When WTaS2Se2 [No. 156] (-1.6% equibiaxial strain in (0001)) is calculated with PBE+D3(BJ), the density of states within about 0.2 eV of the Fermi energy is 0.434 states/eV per atom, the E_strain is 8.207 meV per atom and the avg. in-plane stress (+ = tension) is -4.221 GPa.
When a two-dimensional crystal of Sn2SSe is calculated with HSE03 (remark: doubtful: the k-points may have missed a band edge, or a crossing of bands), the computed energy gap is 1.27 eV.
We ran DFT (r2SCAN) on a two-dimensional crystal of MoSeTe and found that its work function is 4.74 eV.
We ran DFT (PBE) on CuAu-ordered Ga2PAs (+1% equibiaxial strain in (001)) and found that its E_strain is 1.483 meV per atom and its avg. in-plane stress (+ = tension) is 1.162 GPa.
When SnGeSi2O8 [C2] is calculated with DFT-LDA (remark: doubtful: it includes the strain energy of another functional's geometry), the heat of formation is -2.35 eV per atom.
We ran PET-OMAD-S (machine-learned potential) on TaNbN2 (tantalum niobium nitride) [No. 44] (remark: without LO-TO splitting) and found that its ω_max(Γ) is 550 1/cm.
When HfMo3N4 (hafnium molybdenum nitride) [No. 164] ([1-100]–[0001] shear strain: +6.75%) is calculated with DFT (PBE), the density of states within about 0.2 eV of the Fermi energy is 0.371 states/eV per atom.
We ran GFN1-xTB (tight binding) on WSSe [No. 164] (+1.5% uniaxial deformation along [11-20], cell otherwise fixed) and found that its lowest optical-branch frequency at the BZ center (negative for an imaginary mode) is 22.31 1/cm.
We ran DFT (PBE) on ZrWN2 (zirconium tungsten nitride) [No. 187] (uniaxially strained by +1% along [0001]) and found that its density of states within about 0.2 eV of the Fermi energy is 0.183 states/eV per atom, its mean Fermi velocity ⟨v_F⟩ is 2.851 10⁵ m/s, its E_strain is 1.180 meV per atom and its stress along the uniaxial loading direction (positive for tension) is 3.867 GPa.
We ran DFT (r2SCAN) on NaLi2F3 [P2/m] and found that its computed energy gap is 8.56 eV.
We ran DFT-LDA on a two-dimensional crystal of Ti2STe2Se (biaxial strain ε_∥ = -0.5%) and found that its mean distance to the closest neighbouring atom is 2.527 angstrom, its out-of-plane distance between the outermost atoms is 3.712 angstrom, its shortest center-to-vertex distance in the Ti coordination polyhedron is 2.381 angstrom and its maximum distance from Ti to its first-shell neighbors is 2.744 angstrom.
We ran SevenNet-l3i5+D3(BJ) (machine-learned potential) on Zn4GeSiO8 [No. 82] (uniaxially strained by +1.5% along [001]) and found that its cell volume per atom is 12.0 Å³/atom.
When In2SbAl2As5 [No. 160] is calculated with DFT (PBEsol), the cell volume per atom is 26.9 Å³/atom.
When Na3Li3Bi2 [P3m1] is calculated with DFT (PBE), the cell volume per atom is 26.5 Å³/atom.
When Sn2GeSi7 [No. 160] is calculated with DFT (PBEsol), the computed energy gap is 0.00 eV.
When cubic V3Si is calculated with rSCAN, the computed energy gap is 0.00 eV. In the lab, it shows a band gap of 0 eV (a metal, no gap).